Computed values

| compound | symmetry | functional | result | observed |
|---|---|---|---|---|
| CsSnTaS5 | P1, triclinic | r2SCAN meta-GGA | high-frequency dielectric constant ε_∞ 5.66 | - |
| K3Au3Sb2 | R-3m | r2SCAN+rVV10 | average volume per atom 29.4 Å3/atom | volume = 29.83 Å³/atom (diffraction) |
| Rb2Po2O5 | Ima2 | r2SCAN meta-GGA | total magnetic moment per atom 0.00 μ_B/atom | - |
| KNbO2F | P4/mmm, tetragonal | r2SCAN+rVV10 | average volume per atom 13.5 Å3/atom | - |
| KBe4As3 | P4/mmm, tetragonal | r2SCAN meta-GGA | D_calc 3.57 g/cm^3; formation energy ΔE_cp relative to the most competing phases -39 meV atom⁻¹ | - |
| CaHg2Zn3 | P6/mmm, hexagonal | DFT (PBEsol) | ΔH_f -0.21 eV/atom | - |
| ordered Sn0.5Ge0.5Cl2 | Amm2, orthorhombic | r2SCAN meta-GGA | electronic contribution to the dielectric constant from r2SCAN 4.94 | - |
| gallium selenide | P-3m1, trigonal | r2SCAN+D4 | total magnetic moment per atom 0.00 μ_B/atom | - |
| SrGa2AsH2 | P1, triclinic | DD-RSH-CAM with spin-orbit coupling | calculated smallest vertical gap relative to the band gap E_g, both from DD-RSH-CAM 0.01 eV | - |
| PbSn4SiO4(PO4)2 | P2_1, monoclinic | r2SCAN+rVV10 | calculated bandgap energy 3.19 eV | - |
| Ca2BeGe2O7 | P-42_1m, tetragonal | DFT (PBEsol) | average volume per atom 12.2 Å3/atom | - |
| Sr2RhH6 | Fm-3m, cubic | isotropic Eliashberg theory in r2SCAN | superconducting critical temperature T_c (isotropic Migdal–Eliashberg, r2SCAN) 0.0 K | - |